At the hybrid DFT (HSE06) level, B2NP (#160) shows a calculated VBM–CBM gap of 1.01 eV.

At the r²SCAN0+D4 level, α-quartz SiO2 (#154) shows a calculated minimum direct energy gap of 9.118 eV. In experiments on SiO2 (P42/mnm), the optical gap is 8.75 eV (single crystal, 290 K, optical absorption threshold).

At the PW91 level, a (100)-oriented CaLi2 surface (#139) (5.7-Å-thick slab) shows an electronic DOS in a window of about ±0.2 eV centered on the Fermi energy of 0.924 states/eV per atom.

According to DFT-PBEsol, the (110) surface of zinc-blende GaAs (F-43m) (8.0 Å film) has an electron affinity of 4.05 eV. Experiment gives it an electron affinity of 4.07 eV (single crystal, (110) face, photoelectric threshold minus gap).

At the MACE-MPA-0 (machine-learned potential) level, a neutral Mo vacancy in TiMoRh3Co3 (P4mm) (32-atom cell, from the pure elements) shows an E_form of 2.71 eV.

According to revPBE+D3(BJ), the neutral Si self-interstitial in Ge5SiN8 (#82) (28 atoms per supercell, pure elements as reference) (remark: doubtful: it includes the strain energy of another functional's geometry) has an E_form of 4.30 eV.

At the r²SCAN+D3(BJ) level, HfTiSe2Te2 (Pm) shows a V/N of 26.2 Å³/atom.

At the DFT-PBEsol level, PtPdSi2 (#31) shows a unit-cell edge length a of 3.539 angstrom, a cell parameter along the b axis of 5.553 angstrom, a unit-cell parameter c of 5.993 angstrom, a ρ of 10.09 g cm⁻³, an average nearest-neighbor distance of 2.425 angstrom and a minimum interatomic distance of 2.416 angstrom.